1. Fe5 Ni2 (C2/m, #12): r²SCAN largest atomic magnetic moment 2.94 μB, saturation magnetic polarisation Js 2.24 T, absolute spin polarisation at the Fermi level 66 %, energy gain of the FM state over the most stable alternative spin configuration 107 meV per magnetic atom
2. Ag1 As2 Mn1 O7 (C2, #5): HSE largest atomic magnetic moment 3.34 μB, saturation magnetic polarisation Js 0.00 T, energy gain of the FM state over the most stable alternative spin configuration -2 meV per magnetic atom
3. Ba3 Fe1 O7 Sb1 (I4mm, #107): r²SCAN+U largest atomic magnetic moment 3.84 μB, saturation magnetic polarisation Js 0.00 T, energy gain of the FM state over the most stable alternative spin configuration -170 meV per magnetic atom
4. Cu1 In1 Ti2 (I4/mmm, #139): r²SCAN largest atomic magnetic moment 0.90 μB, saturation magnetic polarisation Js 0.00 T, absolute spin polarisation at the Fermi level 0.00 %, energy gain of the FM state over the most stable alternative spin configuration -17 meV per magnetic atom
5. LiMnAlF6 (P321): r²SCAN+rVV10 (remark: the magnetic order is undecided) largest atomic magnetic moment 4.22 μB, saturation magnetic polarisation Js 0.20 T, energy gain of the FM state over the most stable alternative spin configuration 0.0 meV per magnetic atom
6. Ti4Zn3Al (Pmmm): r²SCAN largest atomic magnetic moment 0.81 μB, saturation magnetic polarisation Js 0.00 T, absolute spin polarisation at the Fermi level 0.00 %, energy gain of the FM state over the most stable alternative spin configuration -7 meV per magnetic atom
7. Sm1 Tl1 (P4/mmm, #123): r²SCAN+rVV10 (remark: 4f moments left out; the magnetic order is undecided) largest atomic magnetic moment 0.20 μB, saturation magnetic polarisation Js 0.00 T, absolute spin polarisation at the Fermi level 0.00 %, energy gain of the FM state over the most stable alternative spin configuration -2 meV per magnetic atom
8. LiMgPdSn-type MnFeCoGe: r²SCAN largest atomic magnetic moment 2.97 μB, saturation magnetic polarisation Js 1.03 T, absolute spin polarisation at the Fermi level 81 %, energy gain of the FM state over the most stable alternative spin configuration 16 meV per magnetic atom [lab value: saturation moment per atom = 1.05 μB (polycrystal, 3 K, vibrating sample magnetometry)]
9. Cd1 Cr2 S3 Se1 (Imm2, #44): r²SCAN largest atomic magnetic moment 2.83 μB, saturation magnetic polarisation Js 0.50 T, energy gain of the FM state over the most stable alternative spin configuration 8 meV per magnetic atom
10. Tb4CdS2 (Cmcm): r²SCAN (remark: 4f moments left out; the magnetic order is undecided) largest atomic magnetic moment 0.06 μB, saturation magnetic polarisation Js 0.04 T, absolute spin polarisation at the Fermi level 3 %
11. Al1 Fe1 O6 Sr2 (Fm-3m, #225): r²SCANh largest atomic magnetic moment 2.47 μB, saturation magnetic polarisation Js 0.00 T, energy gain of the FM state over the most stable alternative spin configuration -27 meV per magnetic atom
12. orthorhombic NdCrO3: r²SCAN+U (remark: 4f moments left out) largest atomic magnetic moment 2.38 μB, saturation magnetic polarisation Js 0.00 T, energy gain of the FM state over the most stable alternative spin configuration -46 meV per magnetic atom [lab value: ordered moment = 2.55 μB (for Cr, 4.2 K)]
13. Mg2Mn3O8 (P63mc): r²SCAN+U largest atomic magnetic moment 2.61 μB, saturation magnetic polarisation Js 0.79 T, energy gain of the FM state over the most stable alternative spin configuration 1 meV per magnetic atom
14. Ni1 Tc1 (P4/mmm, #123): r²SCAN largest atomic magnetic moment 0.46 μB, saturation magnetic polarisation Js 0.26 T, absolute spin polarisation at the Fermi level 38 %, energy gain of the FM state over the most stable alternative spin configuration 13 meV per magnetic atom
15. Mn1 Ni4 Y1 (F-43m, #216): r²SCAN largest atomic magnetic moment 4.14 μB, saturation magnetic polarisation Js 0.80 T, absolute spin polarisation at the Fermi level 73 %, energy gain of the FM state over the most stable alternative spin configuration 29.1 meV per magnetic atom
16. Co3Ga2 (P4/mmm): r²SCAN+rVV10 (remark: the magnetic order is undecided) largest atomic magnetic moment 2.19 μB, saturation magnetic polarisation Js 0.49 T, absolute spin polarisation at the Fermi level 31 %, energy gain of the FM state over the most stable alternative spin configuration 73 meV per magnetic atom
17. K4Ta3O10 (I4/mmm): r²SCAN (remark: the magnetic order is undecided) largest atomic magnetic moment 0.19 μB, saturation magnetic polarisation Js 0.05 T, absolute spin polarisation at the Fermi level 85 %, energy gain of the FM state over the most stable alternative spin configuration 0.0 meV per magnetic atom
18. Mn1 Si2 Zr1 (Immm, #71): r²SCAN largest atomic magnetic moment 2.45 μB, saturation magnetic polarisation Js 0.00 T, absolute spin polarisation at the Fermi level 0.00 %, energy gain of the FM state over the most stable alternative spin configuration -40 meV per magnetic atom
19. spinel HgCr2O4: r²SCAN+U largest atomic magnetic moment 2.50 μB, saturation magnetic polarisation Js 0.85 T, energy gain of the FM state over the most stable alternative spin configuration 3 meV per magnetic atom [lab value: ordered moment = 1.74 μB (for Cr, assuming a single magnetic phase, at a low temperature, by neutron diffraction, on a polycrystal)]
20. Ce3 Co1 Ge3 (Imm2, #44): r²SCAN largest atomic magnetic moment 1.17 μB, saturation magnetic polarisation Js 0.20 T, absolute spin polarisation at the Fermi level 76 %
21. Fe2 Pt1 (I4/mmm, #139): r²SCAN largest atomic magnetic moment 3.20 μB, saturation magnetic polarisation Js 0.00 T, absolute spin polarisation at the Fermi level 0.00 %, energy gain of the FM state over the most stable alternative spin configuration -15.7 meV per magnetic atom
22. Eu1 H6 Mg2 (P4/mmm, #123): r²SCAN (remark: the magnetic order is undecided) largest atomic magnetic moment 6.69 μB, saturation magnetic polarisation Js 0.74 T, absolute spin polarisation at the Fermi level 100 %, energy gain of the FM state over the most stable alternative spin configuration 0.0 meV per magnetic atom
23. Gd1 Li1 Mo2 O8 (I-4, #82): r²SCAN+U (remark: the magnetic order is undecided) largest atomic magnetic moment 6.89 μB, saturation magnetic polarisation Js 0.55 T, energy gain of the FM state over the most stable alternative spin configuration 0.0 meV per magnetic atom
24. Cu3Cr3Te8 (R-3m): r²SCAN largest atomic magnetic moment 3.06 μB, saturation magnetic polarisation Js 0.00 T, absolute spin polarisation at the Fermi level 0.00 %, energy gain of the FM state over the most stable alternative spin configuration -14 meV per magnetic atom